Stillinger-Weber (force field) predicts that ordered ZnS0.25Se0.5Te0.25 (space group Fmm2) has an energy per atom referenced to the I-4 atomic arrangement of -4.393 meV per atom.
PBE predicts that NiCo3Si8 (space group Cmmm) (+1.6% (010) biaxial strain) has a density of states within about 0.4 eV of the Fermi energy of 0.278 states/eV per atom, an energy relative to the unstrained structure of 4.125 meV per atom and an average in-plane stress (tensile positive) of 3.228 GPa.
In experiments on ErAuSn (F-43m), the volume is 24.02 Å³/atom (diffraction). PBE predicts that ErAuSn (space group F-43m) has a volume of 25.9 A^3/atom.
LDA predicts that ScIn2AlO6 (space group Cm) (+2% biaxial strain in the (010) plane) has a volume of 11.7 A^3/atom.